Simulation summary

At the LDA level, orthorhombic Ti<sub>3</sub>GeO<sub>4</sub> (Imm2, No. 44) (remark: doubtful: it includes the strain energy of another functional's geometry) shows a ΔH<sub>f</sub> of -2.59 eV atom⁻¹.
According to SevenNet-l3i5 (machine-learned potential), hexagonal ScGaO<sub>3</sub> (P6<sub>3</sub>cm, No. 185) has a ΔH<sub>f</sub> of -2.70 eV atom⁻¹.
At the SCAN level, alpha-CsPbI3 (Pm-3m) shows a ΔH<sub>f</sub> of -1.26 eV atom⁻¹. Experimentally, CsPbI3 (Pnma) has a formation enthalpy of -538.9 kJ/mol (solution calorimetry in DMSO).
At the rSCAN level, orthorhombic Ni<sub>3</sub>Zn<sub>3</sub>Sn<sub>2</sub> (Pmm2, No. 25) (remark: doubtful: it includes the strain energy of another functional's geometry) shows a ΔH<sub>f</sub> of 0.00 eV atom⁻¹.